Yb2PdGe6 (Cmce): calculated and measured properties

### Volume
| source | value | notes |
|---|---|---|
| DFT (r2SCAN) | 19.99 Å³/atom | calculated |
| experiment | 19.70 Å³/atom | 293 K, diffraction |